DFT results

GGA-PBEsol gives Cu2RhAl3 in P4/mmm a density of electronic states g(E) within roughly 0.2 eV on either side of the Fermi level of 0.356 states/eV per atom.
optPBE-vdW predicts that Y5O in R-3m, no. 166 has a cell volume per atom of 26 Å³ per atom.
r²SCAN predicts that YIrGe2 in Cmcm, no. 63 (under 3 GPa pressure) has a cell volume per atom of 19 Å³ per atom.
PBEsol0 predicts that CdInBiTe in R3m, no. 160 (at the lattice parameters of CdInSbTe) has a calculated min. direct gap of 0.638 eV.
rVV10 predicts that InSbTe3 in P3m1, no. 156 has a density of electronic states g(E) within roughly 0.2 eV on either side of the Fermi level of 0.175 states/eV per atom.
BEEF-vdW predicts that CrSi in P2_13, no. 198 (-1.5% (111) biaxial strain) has a density of electronic states g(E) within roughly 0.2 eV on either side of the Fermi level of 1.068 states/eV per atom, a strain energy of 7.502 meV per atom and an avg. in-plane stress (+ = tension) of -6.699 GPa.
r²SCAN predicts that Pb2Te3 in P1, no. 1 (remark: doubtful) has an electron effective mass m* of 0.37 mₑ.
r²SCAN predicts that YOs2 in Fd-3m, no. 227 has an enthalpy of formation of -0.3 eV per atom. In experiments on YOs2 (P63/mmc), the formation enthalpy is -74.4 kJ/mol (powder, direct synthesis calorimetry at 1473 K).
r²SCAN+D3(BJ) gives C10H4Br2N4S4 in P2_1/c, no. 14 (under 4 GPa pressure) an electron effective mass m* of 1.49 mₑ.
PET-OMAD-S (machine-learned potential) gives TaTcIrIn in P4_2/mmc, no. 131 an enthalpy of formation of -0.2 eV per atom.
HSE predicts that Li2Ba7Sn2P12O40 in P-1 has a calculated min. direct gap of 5.486 eV.
vdW-DF-cx gives ScPt2Cd in P4/mmm (on the lattice of ScPt2Zn) a density of electronic states g(E) within roughly 0.2 eV on either side of the Fermi level of 0.266 states/eV per atom and a mean Fermi velocity ⟨vF⟩ of 7.616 10⁵ m/s.